Computed values

Crystal & Space group & System & Functional & Remark & Result & experiment \\
\hline
PbTaS2 & P63/mmc & - & r2SCAN & - & volume per atom 21.9 Å³/atom & - \\
monoclinic TaNbTe$_{2}$I$_{2}$ & Cm, monoclinic & gap: G0W0, wavelength: 1064, thickness: 500 & r2SCAN+rVV10 with independent particles and G0W0's gap & - & difference in optical absorption threshold between polarizations 0.00 eV; electronic contribution to the relative permittivity at the independent-particle level 13.19 & - \\
HfRh2Zn & Fm-3m & - & r2SCAN & - & solar absorptivity of a planar surface 44 %; plasmonic quality factor −ε$_{1}$/ε$_{2}$ at 633 nm 0.42; reflectance R at λ = 633 nm 60 %; light transmittance τ$_{v}$ of a layer of thickness 10 nm under daylight illumination 41 %; reflectance difference between polarizations at 633 nm 0 points; principal plasma energy ratio ħω_p,mid/ħω_p,max 1 & - \\
LiAlTe2 & I-42d & - & r2SCAN & - & pressure dependence of the mean index of refraction d⟨n⟩/dP 14.65 10⁻³ per GPa; highest photoelastic stress coefficient 39.2 per TPa; max. AOFM for longitudinal acoustic waves 11.06 10⁻¹⁵ s³/kg & - \\
hexagonal Cs$_{2}$Mo$_{3}$O$_{9}$(TeO$_{3}$) & P6$_{3}$, hexagonal & - & r2SCAN, of the electrons alone, at long wavelengths & - & n 2.031; refractive index anisotropy (Δn) 0.129 & size of the birefringence = 0.184 (for light of 546.1 nm) \\
tetragonal Tl$_{2}$InGaTe$_{4}$ & I-42m, tetragonal & - & r2SCAN+rVV10 & - & density 7.21 g/cm^3; decomposition energy ΔE$_{d}$ (compound minus competing phases) 3 meV per atom; cohesive energy per atom 3.01 eV/atom & - \\
tetragonal Li$_{2}$SnSb$_{2}$ & I-42d, tetragonal & - & r2SCAN & - & net magnetization 0.00 Bohr magnetons per atom & - \\
trigonal ScAl$_{2}$C$_{2}$ & P-3m1, trigonal & - & r2SCAN & - & phonon-limited resistivity at 300 K along the most conductive direction (r2SCAN) 13.35 μΩ cm; resistivity anisotropy ρ$_{max}$/ρ$_{min}$ (r2SCAN) 17.64; Ziman resistivity ρ$_{e}$-ph at T = 77 K (r²SCAN) 1.64 μΩ cm; phonon-limited temperature coefficient of resistivity α (300 K) 0.431 % per K; τ$_{Drude}$ (300 K, r2SCAN) 11.0 fs; ħω_p (r²SCAN) 4.79 eV & - \\
orthorhombic germanium selenide & Cmc2$_{1}$, orthorhombic & start: r²SCAN & G₀W₀@r2SCAN & - & smallest direct energy gap from single-shot GW with r²SCAN orbitals and eigenvalues 1.00 eV; energy of the minimum direct gap above E$_{g}$ in r²SCAN-based G₀W₀ 0.00 eV & GeSe (orthorhombic layered, Pnma): smallest direct gap = 1.21 eV (300 K, photoreflectance) \\
orthorhombic sodium germanate & Cmc2$_{1}$, orthorhombic & - & r2SCAN & - & formation enthalpy -1.95 eV/atom & - \\
hexagonal Zr$_{2}$BTe & P6$_{3}$/mmc, hexagonal & - & r2SCAN+rVV10 & - & formation enthalpy -0.96 eV/atom & - \\
HgSb2O6 & P-31m & - & r2SCAN & - & density 7.50 g/cm^3; decomposition energy ΔE$_{d}$ (compound minus competing phases) -11 meV per atom; cohesive energy per atom 3.79 eV/atom & - \\
tetragonal YbPd$_{2}$Ge$_{2}$ & I4/mmm, tetragonal & - & phonons alone in PBEsol, at 300 K & - & electron MFP at 300 K 4.2 nm & - \\
trigonal In$_{4}$TeSe$_{3}$ & P3m1, trigonal & - & r2SCAN+rVV10 & - & hole effective mass in the heaviest direction 1.54 m_e; splitting between the top two valence bands at the VBM 0.22 eV; smallest splitting between the lowest and next conduction bands near the conduction band minimum 1.03 eV; minimum VB1–VB2 splitting over states near the VBM 0.12 eV & - \\
SrZnBi2 & I4/mmm & - & r2SCAN, for the best-conducting or the mean polarisation & above a zero of ε1 at 1.56 eV that is too damped to count & first plasmon energy E$_{p}$ (best-conducting or mean polarisation) 12.46 eV & - \\
cubic LuAu$_{2}$In & Fm-3m, cubic & - & PBEsol & - & formation enthalpy -0.69 eV/atom & - \\